Q: What does optB88-vdW give for CaAgGeSi2 (I4mm)?
A: The theoretical band gap is 0.0 eV.

Q: What does GGA-PBEsol give for Sr$_{2}$NbO$_{4}$ (I4/mmm) (uniaxial [110] strain of +2%)?
A: The theoretical band gap is 0.0 eV.

Task: estimate the HSE12+SOC result for BaIrNiCu (R3m).
Answer: theoretical band gap 0.0 eV

Task: estimate the r²SCAN result for Ge5SSe3Te (R3m) (at 6 GPa).
Answer: theoretical band gap 0.3 eV

Task: estimate the HSE06 result for Sr$_{3}$La$_{3}$P$_{3}$Te$_{2}$Se (Cm).
Answer: theoretical band gap 1.5 eV

Task: estimate the HSE06 result for PbSe$_{2}$ (lead diselenide) (Pnnm).
Answer: theoretical band gap 1.0 eV

Q: What does rVV10 give for ordered Ga$_{2}$S$_{0.5}$Se$_{1.5}$Te (R3m)?
A: The theoretical band gap is 0.0 eV.

Task: estimate the DD-r²SCANH result for ordered Mg$_{0.75}$Zn$_{0.25}$O (P$\bar{4}$3m) (under 4 GPa).
Answer: theoretical band gap 6.1 eV

Q: What does HSE03 give for Rh$_{2}$ZnIn (P4/mmm)?
A: The theoretical band gap is 0.0 eV.

Task: estimate the LDA result for CuCdInS$_{3}$ (Cm).
Answer: theoretical band gap 0.0 eV

Task: estimate the SCAN0 result for RbLiZrF$_{6}$ (P312).
Answer: theoretical band gap 10.7 eV

Experiment gives unstrained ZnTe (cubic, F-43m) a band gap of 2.25 eV (300 K).
Task: estimate the DD-RSH-CAM result for ZnTe (F-43m) (+1.5% shear strain between [001] and [110]).
Answer: theoretical band gap 2.4 eV

Q: What does HISS give for GaGe (Cm)?
A: The theoretical band gap is 0.0 eV.

Q: What does r²SCAN0 give for ordered Cd$_{0.5}$Zn$_{0.5}$S (R3m) (uniaxial [0001] strain of -0.8%)?
A: The theoretical band gap is 3.4 eV.

Task: estimate the GGA-PBEsol result for ScMo$_{5}$ (C2/m).
Answer: theoretical band gap 0.0 eV

Q: What does GGA-PBEsol give for ordered Mg$_{0.25}$Zn$_{0.75}$Se$_{0.75}$Te$_{0.25}$ (Pmm2)?
A: The theoretical band gap is 1.2 eV.

Task: estimate the HSE06 result for K$_{3}$In$_{2}$I$_{5}$ (C2/m).
Answer: theoretical band gap 3.1 eV

Q: What does r²SCAN give for Y$_{3}$IrNi$_{2}$ (P4/mmm)?
A: The theoretical band gap is 0.0 eV.

As measured, N2 (Pa-3) has an optical gap of 8.5 eV (film, 6 K, VUV absorption).
Q: What does rVV10 give for N (elemental nitrogen) (P6$_{3}$/mmc) (under 1 GPa)?
A: The theoretical band gap is 6.1 eV.

Q: What does GGA-PBEsol give for ZrRuC (P-62m)?
A: The theoretical band gap is 0.0 eV.

Task: estimate the r²SCAN+rVV10 result for Tl$_{2}$ZrBr$_{6}$ (R$\bar{3}$).
Answer: theoretical band gap 2.9 eV

Q: What does HSE06+D3 give for Ga2TeS (P-3m1) (+4.5% shear strain between [1-100] and [0001])?
A: The theoretical band gap is 1.5 eV.

Q: What does WC give for AuSbO4 (I-4)?
A: The theoretical band gap is 1.6 eV.

Task: estimate the LDA (VWN) result for Ta$_{2}$NbAsN$_{2}$ (Amm2).
Answer: theoretical band gap 0.0 eV

Task: estimate the HISS result for Rb$_{3}$WO$_{3}$F$_{3}$ (R3) (strained +1.5% in shear between [1$\bar{1}$00] and [11$\bar{2}$0]).
Answer: theoretical band gap 6.9 eV

Q: What does PBEsol+DMFT give for half-Heusler NbIrGe (uniaxial [111] strain of -3%)?
A: The theoretical band gap is 0.6 eV.

Task: estimate the HSE06 result for In$_{3}$Ge (I4/mmm) (remark: doubtful: it relaxed to a cell whose proportions differ from the given one's by over 8%).
Answer: theoretical band gap 0.0 eV

Q: What does HSE06 give for Ti$_{2}$MoRuN$_{2}$ (Imm2)?
A: The theoretical band gap is 0.0 eV.

Task: estimate the HISS result for IrCoAl$_{2}$ (Fm$\bar{3}$m).
Answer: theoretical band gap 0.0 eV

Task: estimate the HSE06 result for Ga5P2As2Sb (R3m) (+1% biaxial strain in the (10-10) plane, other dimensions held).
Answer: theoretical band gap 0.4 eV

Q: What does r²SCAN give for ZrAgZnIn (P4mm)?
A: The theoretical band gap is 0.0 eV.

Q: What does HSE06 give for Sc$_{2}$In$_{2}$S (R$\bar{3}$m) (uniaxial [11$\bar{2}$0] strain of -1.5%)?
A: The theoretical band gap is 0.0 eV.